We ran DFT (r2SCAN) on Mg2LaHgP3 in P63/mmc, #194 (under uniaxial strain of +1.2% in the [11-20] direction) and found that its wavenumber of the lowest-lying optical phonon at the Brillouin zone centre (negative if imaginary) is 23.04 cm^-1. When MgZnSe2 in R-3m is calculated with DFT (LDA) (remark: without LO-TO splitting), the highest-frequency Γ mode without LO–TO splitting is 281 cm^-1. When Ag2SnGeCl6 in R3, #146 is calculated with DFT (r2SCAN), the calculated band-gap energy is 3.50 eV. When ScInW2O8 in P-3m1, #164 is calculated with DFT (PBEsol), the atomic volume is 17.8 Å³ per atom. When Ca2SCl2 in P-3m1, #164 is calculated with PET-OMat-S+D3(BJ) (machine-learned potential), the B_0 is 26 GPa. We ran MACE-MPA-0 (machine-learned potential) on Hf3Au6Zn2Ga in Immm, #71 (remark: without LO-TO splitting) and found that its highest-frequency Γ mode without LO–TO splitting is 149 cm^-1. We ran DFT (PBEsol) on Ag5Sn in R32, #155 ((10-10) in-plane biaxial strain of +3.6%) and found that its wavenumber of the lowest-lying optical phonon at the Brillouin zone centre (negative if imaginary) is 47.89 cm^-1. We ran DFT (r2SCAN) on LuSc3B8 in P6/mmm, #191 (remark: doubtful) and found that its frequency of the highest optical mode at Γ in the computed cell is 779.3 cm^-1. When TaW2C2 in Immm, #71 is calculated with OFR2, the atomic volume is 12.0 Å³ per atom. When InGa2Sb3 in P63mc, #186 is calculated with DFT (PBEsol), the calculated band-gap energy is 0.00 eV. When Ag3PdNi in P2/m, #10 is calculated with DFT (PBEsol), the wavenumber of the lowest-lying optical phonon at the Brillouin zone centre (negative if imaginary) is 32.71 cm^-1. We ran rVV10 on Y3H3I2ClBr3 in Cm, #8 (using the Ac3H3I2ClBr3 cell parameters) (remark: without LO-TO splitting) and found that its highest-frequency Γ mode without LO–TO splitting is 1067 cm^-1. We ran DFT (PBEsol) on spinel MgV2O4 in Fd-3m, #227 ((001) in-plane biaxial strain of +1%) (remark: not the ground state) and found that its electronic density of states near the Fermi level (within about 0.4 eV) is 0.641 states/eV per atom, its spin polarization around the Fermi energy is 74.40 %, its largest atomic spin magnetic moment is 1.515 μB, its strain-induced change in total energy is 0.932 meV per atom and its mean in-plane stress (negative in compression) is 1.128 GPa. Experimentally, MgV2O4 (Fd-3m) has an ordered moment of 0.47 μB (for V, the component along c, at a low temperature, by neutron diffraction, on a single crystal). We ran DFT (PBEsol) on Ta2AgAl in I4/mmm and found that its wavenumber of the lowest-lying optical phonon at the Brillouin zone centre (negative if imaginary) is 116.4 cm^-1, its phonon resistivity ρ_ph perpendicular to c at T = 300 K is 11.33 μΩ cm, its phonon resistivity ρ_ph parallel to c at T = 300 K is 34.98 μΩ cm, its λ_ep is 0.359 and its electron mean free path (EMFP) at 300 K is 8.178 nm. We ran OFR2 on NbCrN in P4/nmm (-1% uniaxial strain along [001]) and found that its electronic density of states near the Fermi level (within about 0.2 eV) is 0.383 states/eV per atom, its strain-induced change in total energy is 1.856 meV per atom and its stress along the uniaxial loading direction (positive for tension) is -5.018 GPa. We ran DFT (PBEsol) on pyrochlore Lu2Zr2O7 in Fd-3m, #227 and found that its wavenumber of the lowest-lying optical phonon at the Brillouin zone centre (negative if imaginary) is 14.52 cm^-1, its average high-frequency dielectric constant is 4.933, its n_avg (long-wavelength limit, mean over directions) is 2.221 and its birefringence (n_e − n_o) is 0.000.